Sc<sub>2</sub>NbMo<sub>3</sub> (space group R-3m, no. 166) by HSE → elastic constant C33 235.3 GPa, elastic constant C44 32.11 GPa, Poisson's ratio (Hill average) 0.384, longitudinal speed of sound in a polycrystal 5.500 km/s, transverse speed of sound in a polycrystal 2.390 km/s, elastic Debye temperature 304.1 K
Zr<sub>6</sub>CBi (space group R-3, no. 148) by HISS → elastic constant C33 210.1 GPa, elastic constant C44 66.14 GPa, Poisson's ratio (Hill average) 0.264, longitudinal speed of sound in a polycrystal 5.261 km/s, transverse speed of sound in a polycrystal 2.981 km/s, elastic Debye temperature 356.3 K
Sc3C2 (space group P-3m1) by HSE → elastic constant C33 90.85 GPa, elastic constant C44 11.83 GPa, Poisson's ratio (Hill average) 0.285
Ta<sub>4</sub>W<sub>5</sub> (space group I4/mmm, no. 139) by GGA-PBEsol → elastic constant C33 439.5 GPa, elastic constant C44 91.08 GPa, Poisson's ratio (Hill average) 0.335, longitudinal speed of sound in a polycrystal 4.656 km/s, transverse speed of sound in a polycrystal 2.320 km/s, elastic Debye temperature 304.9 K
wurtzite MgS (space group P6<sub>3</sub>mc, no. 186), started as wurtzite by r²SCAN → elastic constant C33 89.08 GPa, elastic constant C44 20.18 GPa, energy relative to the P63mc structure -7.89 meV/atom, Poisson's ratio (Hill average) 0.344, longitudinal speed of sound in a polycrystal 6.556 km/s, transverse speed of sound in a polycrystal 3.195 km/s
PbIn<sub>2</sub>SnO<sub>6</sub> (space group R-3, no. 148) by r²SCAN → elastic constant C33 122.7 GPa, elastic constant C44 28.37 GPa, Poisson's ratio (Hill average) 0.295, longitudinal speed of sound in a polycrystal 4.875 km/s, transverse speed of sound in a polycrystal 2.628 km/s, elastic Debye temperature 347.7 K
wurtzite CdS (space group P63mc) by DFT-LDA → elastic constant C33 115.4 GPa, elastic constant C44 14.85 GPa, Poisson's ratio (Hill average) 0.395, longitudinal speed of sound in a polycrystal 4.420 km/s, transverse speed of sound in a polycrystal 1.843 km/s, elastic Debye temperature 216.2 K; vs measured: C33 93.6 GPa, C44 15 GPa, Poisson's ratio 0.38 (hexagonal, polycrystal, 293 K), longitudinal speed of sound 4.5 km/s (300 K), transverse speed of sound 1800 m/s, or 1.8 km/s (hexagonal, point group 6mm, single crystal, shear mode), Debye temperature 210 K (300 K)
CoPtSi (space group P4/nmm, no. 129) by GGA-PBEsol → elastic constant C33 377.4 GPa, elastic constant C44 52.04 GPa, Poisson's ratio (Hill average) 0.375, longitudinal speed of sound in a polycrystal 5.149 km/s, transverse speed of sound in a polycrystal 2.305 km/s, elastic Debye temperature 334.0 K
Nb<sub>4</sub>W<sub>2</sub>PtCu (space group R-3m, no. 166) by r²SCAN → elastic constant C33 339.0 GPa, elastic constant C44 48.03 GPa, Poisson's ratio (Hill average) 0.375, longitudinal speed of sound in a polycrystal 4.892 km/s, transverse speed of sound in a polycrystal 2.189 km/s, elastic Debye temperature 289.0 K
K2NiF4-type Ca<sub>2</sub>SiO<sub>4</sub> by GGA-PBEsol → elastic constant C33 313.2 GPa, elastic constant C44 105.5 GPa, Poisson's ratio (Hill average) 0.235, longitudinal speed of sound in a polycrystal 8.945 km/s, transverse speed of sound in a polycrystal 5.263 km/s, elastic Debye temperature 791.7 K
GaB3N3As (space group P3m1) by r²SCAN → elastic constant C33 615.6 GPa, elastic constant C44 128.6 GPa, Poisson's ratio (Hill average) 0.291, Vickers hardness (empirical estimate) 16.06 GPa, longitudinal speed of sound in a polycrystal 8.546 km/s, transverse speed of sound in a polycrystal 4.641 km/s
Pt2Sn5 (space group R-3m) by GGA-PBEsol → elastic constant C33 126.8 GPa, elastic constant C44 31.17 GPa, Poisson's ratio (Hill average) 0.350, longitudinal speed of sound in a polycrystal 3.619 km/s, transverse speed of sound in a polycrystal 1.736 km/s, elastic Debye temperature 203.2 K